Computed values

- Ta2O5 (Pmmn): MACE-MPA-0+D3(BJ) (machine-learned potential) average volume per atom 14.1 Å³ per atom [experiment: Ta2O5 (Pmmm): volume 12.73 Å³/atom (diffraction)]